Computed values

PBEsol run on rhombohedral B2NSb (#160) finished: calculated bandgap = 0.0 eV
DD-r2SCANH run on Al3GaGe4Se4 (R-3m) finished: calculated bandgap = 1.5 eV
HSE06 run on trigonal Sn2SiSSe5 (#156), with the lattice vectors of Sn2GeSSe5 finished: calculated bandgap = 1.0 eV
HSE06 run on hexagonal MnCoSi (#189) finished: calculated bandgap = 0.0 eV
PBEsol run on orthorhombic Co6HfTaTiSi6 (#42) finished: calculated bandgap = 0.0 eV
PBEsol+DMFT run on rhombohedral TiInBr6 (#148) finished: calculated bandgap = 0.0 eV
HSE06 run on monoclinic Al7P6Sb (#8) finished: calculated bandgap = 1.2 eV
LDA run on trigonal HfVS3Te (#156), biaxially strained by -3% in the (0001) plane finished: calculated bandgap = 0.0 eV
r²SCAN run on monoclinic Li3NiH6 (#12), with the lattice vectors of Li3RhH6 finished: calculated bandgap = 0.0 eV
PBEsol+D3 run on ZnSiO3 ilmenite, biaxially strained by +1% in the (10-10) plane finished: calculated bandgap = 3.8 eV
PBEsol run on AlB2-type ZrB2, -3% strain applied along the [1-100] axis finished: calculated bandgap = 0.0 eV
HSE12s run on Sn5STe4 (Imm2), at 4 GPa finished: calculated bandgap = 0.0 eV
r²SCAN run on RhCo6 (C2/m) finished: calculated bandgap = 0.0 eV
HSE06+D3(BJ) run on La3InTe6 (R3m) finished: calculated bandgap = 1.0 eV
mBEEF run on orthorhombic Ti5Nb (#38), -3% strain applied along the [001] axis finished: calculated bandgap = 0.0 eV
r²SCAN run on FeHf2Si2 (P4/mbm) finished: calculated bandgap = 0.0 eV
HSE06 run on Zn5Cu (P4/mmm) finished: calculated bandgap = 0.0 eV
PBEsol+U run on tetragonal CrHfF6 (#139), ferromagnetic order finished: calculated bandgap = 2.3 eV
vdW-DF-cx run on monoclinic C6H6N2O5 (#14), at p = 1 GPa finished: calculated bandgap = 2.2 eV
HSE06 run on CaWO4 (P2/c) finished: calculated bandgap = 5.0 eV
HSE06 run on trigonal Ga2SiGeO6 (#157), at p = 6 GPa finished: calculated bandgap = 5.1 eV
r2SCAN+rVV10 run on tetragonal CoPd3 (#129) finished: calculated bandgap = 0.0 eV
rMS-RPBEl run on monoclinic La3Ni4Ga2 (#12), biaxially strained by +1.6% in the (100) plane finished: calculated bandgap = 0.0 eV
HSE06 run on InGaAl2N4 (P3m1) finished: calculated bandgap = 2.3 eV
HSE06+D3(BJ) run on ZrSe3 (P21/m), +3% biaxial strain in the (001) plane finished: calculated bandgap = 1.3 eV [lab value: unstrained ZrSe3 (P21/m): band gap 1.1 eV (single crystal, 295 K, optical absorption)]
PBEsol run on Sc3O (P6322) finished: calculated bandgap = 0.0 eV
r²SCAN run on rhombohedral VIn3O6 (#146), treated as non-magnetic (remark: doubtful: so small a gap may close between the k-points) finished: calculated bandgap = 0.0 eV
M06-SX run on YBiO2Se (Cmcm), -1.2% biaxial strain in the (100) plane finished: calculated bandgap = 2.6 eV
r²SCAN run on orthorhombic Zr4Si4Te2SeS (#40) finished: calculated bandgap = 0.0 eV
GAM run on D019 Fe3Ga, (0001) biaxial strain, ε∥ = +3%, ε⊥ = 0 finished: calculated bandgap = 0.0 eV
LDA run on tetragonal CsNa2TaSe4 (#121) finished: calculated bandgap = 1.9 eV
HSE06 run on MnS6F2 (C2/m) finished: calculated bandgap = 2.4 eV